DFT results

Mg2NiO3 (P-3m1) by LDA => computed band-gap energy 0.81 eV
TaNi2Cu (Pmmm) by EAM (force field) (remark: doubtful: it relaxed to a cell whose proportions differ from the given one's by over 8%) => atomic volume 12.3 A^3/atom
Cu2CdSiSe2Te2 (C2) by HISS+SOC => computed minimum vertical band gap 1.698 eV, reciprocal of the direction-averaged inverse hole effective mass 0.258 m0
D022 VPt3 (I4/mmm), +0.75% uniaxial strain along [110] by HSE06 => total magnetic moment per atom 0.30 μB/atom; vs expt.: unstrained VPt3 (I4/mmm): saturation moment per atom 0.025 μB (4.2 K, high-field magnetization to 150 kOe)
NbRhPb (F$\bar{4}$3m, #216) by PBEsol => lowest optical-branch frequency at the BZ center (negative for an imaginary mode) 161.9 cm^-1, refractive index difference n$_{e}$ − n$_{o}$ 0.000
Rb$_{2}$CsRhF$_{6}$ (Fm$\bar{3}$m, #225) by r2SCAN => lowest optical-branch frequency at the BZ center (negative for an imaginary mode) -90.40 cm^-1
Nb$_{3}$Mo$_{3}$RuCu (Pmm2, #25) by PBEsol => atomic volume 15.5 A^3/atom
BaSr$_{3}$AsSbBr$_{2}$ (Pm, #6) by r2SCAN => frequency of the highest optical mode at Γ in the computed cell 155.9 cm^-1, mixing energy relative to Sr$_{4}$AsSbBr$_{2}$ and Ba$_{4}$AsSbBr$_{2}$ in the P2/m structure 0.514 meV atom⁻¹
Mg$_{3}$ZnO (Pm$\bar{3}$m, #221) by r²SCAN-L => DOS within ~0.2 eV of E$_{F}$ 0.218 states/eV per atom
In$_{3}$AuSb$_{4}$ (I$\bar{4}$2m, #121), in the In$_{3}$GaSb$_{4}$ lattice by PBEsol => lowest optical-branch frequency at the BZ center (negative for an imaginary mode) 33.19 cm^-1
CrB (Cmcm, #63) by PBEsol => unit cell dimension a 2.893 Å, lattice parameter b 7.773 Å, c-axis length 2.894 Å, density 6.410 g/cm3, mean nearest-neighbour (NN) spacing 1.953 Å; vs expt.: a = 2.967, b = 7.868, c = 2.931 Å (Guinier-Hägg X-ray diffraction, on the paper's own axes), density 6.1 g/cm³ (δ, orthorhombic)
Cs2KLaI6 (Fm-3m) by SG4 => computed band-gap energy 3.50 eV